formula & space group & method & V/N [Å^3/atom] & expt. \\
\hline
tetragonal Nb$_2$S & P4/nmm, no. 129 & HSE06+D3(BJ) & 15.8 & - \\
monoclinic Ga$_2$I$_3$ & P2$_1$/c, no. 14 & MACE-MPA-0 (machine-learned potential) & 42.1 & volume = 37.40 Å³/atom (diffraction) \\